Simulation summary

Compound & Space group & experimental value & Theory & Atomic volume [A^3/atom] \\
\hline
Li2Cu5Si4O14 & P-1 & volume 10.82 Å³/atom (diffraction) & r2SCAN+U & 11 \\